[r²SCAN] YCu6O8I (space group Fm-3m): formation enthalpy = -1.2 eV atom⁻¹
[HSEsol] ordered Mg0.2Cd0.8Te (space group I-4m2, no. 119) (remark: without LO-TO splitting): highest-frequency Γ mode without LO–TO splitting = 274 cm^-1
[BSE on r²SCAN] O5Sc2Ti (space group Cmc21, no. 36): O K-edge linear dichroism = 2.65 Mb, BSE core-exciton binding energy of the first O K-edge peak = 2.1 eV
[strained cells' stresses (r²SCAN)] orthorhombic magnesium silicon nitride, temperature: 900, bands: hse06, carriers: holes, doping: 19: longitudinal elastic constant c_l (input to AMSET) = 338 GPa
[r²SCAN+rVV10] PbS3Zr(0 0 1) surface (space group Pnma, no. 62): E_vac − E_VBM = 5.9 eV
[r²SCAN] BiLa3O6 (space group Ia-3, no. 206): modulus of rigidity = 41 GPa, tensile modulus = 110 GPa
[r²SCAN0] Al22Mg7O40 (space group Cm, no. 8): formation enthalpy = -3.3 eV atom⁻¹
[r²SCAN+rVV10] LuPPd(2 1 0) surface (space group Pnma, no. 62): E_vac − E_VBM = 3.8 eV
[r²SCAN] ordered Hf0.5Ti0.5C(10-14) surface (space group R-3m, no. 166): specific surface energy = 1.8 J/m^2
[r²SCAN] Ag5Pd(1 5 1) surface (space group Cmmm, no. 65): work function = 4.3 eV
[r²SCAN, from the optical spectrum] Pd5In3 (space group Pbam): conduction-electron plasma energy = 4.21 eV
[r²SCAN with the gap of HSE06, with independent particles] BaO7Te3 (space group P21/c, no. 14): maximum principal long-wavelength index of refraction = 2.06, Wemple–DiDomenico oscillator energy = 8.0 eV
[r²SCAN] AsMgNa (space group P4/nmm, no. 129): calculated energy band gap = 1.7 eV
[HSE] ordered CdSiAs1.5P0.5 (space group C2, no. 5): κ_ph at 300 K along the most thermally conductive direction, from the BTE at the HSE06 level = 10.04 W m-1 K-1
[r²SCAN] HfRe (space group Pm-3m, no. 221): modulus of rigidity = 84 GPa, tensile modulus = 223 GPa
[GGA-PBEsol] Co8Hf2NbSc (space group R3m, no. 160): incompressibility = 218 GPa
[r²SCAN] GaPSZn (space group Pmn21, no. 31): formation enthalpy = -0.7 eV atom⁻¹
[Boltzmann equation in r²SCAN] SrAlGeF (space group P4/nmm): relative coherence contribution to the lattice thermal conductivity at 300 K (BTE, r2SCAN) = 2.17 %, r2SCAN Boltzmann-equation mean phonon linewidth relative to frequency at 300 K = 1.42 %
[r²SCAN+U] Ag2MnNiO4(1 1 -1) surface (space group P2/m, no. 10): specific surface energy = 0.9 J/m^2
[HSE] O8ScTe2V (space group P21/c, no. 14): magnetic moment per atom = 0.0 Bohr magnetons per atom
[r²SCAN+rVV10 with the gap of HSE06, with independent particles] ordered In0.75Al0.25As (space group P-43m, no. 215): k (film, λ = 193 nm) = 2.61, film refractive index at 193 nm = 1.58
[evGW0] ordered SiTe0.5S0.5 (space group P21/m, no. 11): calculated energy band gap = 0.5 eV
[r²SCAN] tetrasulphur tetranitride(3 1 2) surface (space group I-42m, no. 121): specific surface energy = 0.0 J/m^2
[Slack's formula on r²SCAN's elastic constants] ditantalum pentoxide (space group Pmmn, no. 59): Slack-model lattice thermal conductivity κ_L at 300 K = 2.8 W m-1 K-1 [experiment: Ta2O5 (phase not stated): thermal conductivity 0.2 W/(m K) (thin film coating, photothermal displacement)]
[r²SCAN] ordered ZnTe0.8S0.2 (space group P3m1, no. 156): high-frequency dielectric constant ε_∞ (r2SCAN) = 7.32
[GGA-PBEsol] Au3Ca2Ga2(1 1 2) surface (space group Cmcm, no. 63): specific surface energy = 0.8 J/m^2
[r²SCAN] Ge2IrLa (space group Cmcm, no. 63): volumetric mass density = 9.44 g/cm^3, energy relative to competing phases = -26 meV per atom, total density of states (TDOS) at E_F = 0.46 per eV per atom
[Boltzmann equation in r²SCAN] F4LaTl (space group P4/mmm, no. 123): r2SCAN Boltzmann-equation mean phonon linewidth relative to frequency at 300 K = 8.38 %
[r²SCAN+rVV10] N4Sr4Ti (space group P-1, no. 2): formation enthalpy = -1.2 eV atom⁻¹
[r²SCAN] Ag2LaZn3 (space group P6/mmm, no. 191): volumetric mass density = 7.95 g/cm^3, energy relative to competing phases = -2 meV per atom, cohesive energy = 2.64 eV atom⁻¹, total density of states (TDOS) at E_F = 0.49 per eV per atom
[Boltzmann equation in r²SCAN] Ca2CdO4Sr (space group Cmmm, no. 65): relative coherence contribution to the lattice thermal conductivity at 300 K (BTE, r2SCAN) = 3.90 %, ratio of κ_L in the most conductive direction to that in the least conductive at 300 K (Boltzmann transport, r²SCAN) = 1.38, 300 K lattice thermal conductivity (LTC) in the lowest-κ direction from r2SCAN Boltzmann transport calculations = 6.54 W m-1 K-1, average frequency-normalised phonon broadening at 300 K at the r2SCAN level = 2.7 %, average lattice thermal conductivity at 300 K from the Boltzmann transport equation with r2SCAN = 7.77 W m-1 K-1
[r²SCAN+rVV10] MoTe2 (space group R3m): lattice contribution to the thermal conductivity along a at 300 K (Boltzmann transport, r2SCAN functional) = 25.87 W m-1 K-1, κ_L along b at 300 K (r2SCAN, phonon BTE) = 25.87 W m-1 K-1, κ_L,c(300 K) from DFT (r2SCAN) + phonon BTE = 2.09 W m-1 K-1, thermal-conductivity-weighted median phonon mean free path at 300 K from r2SCAN BTE calculations = 92.9 nm, directionally averaged lattice thermal conductivity κ_l at 300 K for a monoisotopic composition (Peierls–Boltzmann equation, r2SCAN) = 19.14 W m-1 K-1, 4ph scattering rate Γ_4ph normalised by the total rate for heat-carrying modes at 300 K (BTE with r2SCAN force constants) = 2.8 % [experiment: MoTe2 (P63/mmc): thermal conductivity 19 W/(m K) (single crystal, in the basal plane, 300 K, beam-offset TDTR), thermal conductivity 2.5 W/(m K) (single crystal, along c, 300 K, TDTR)]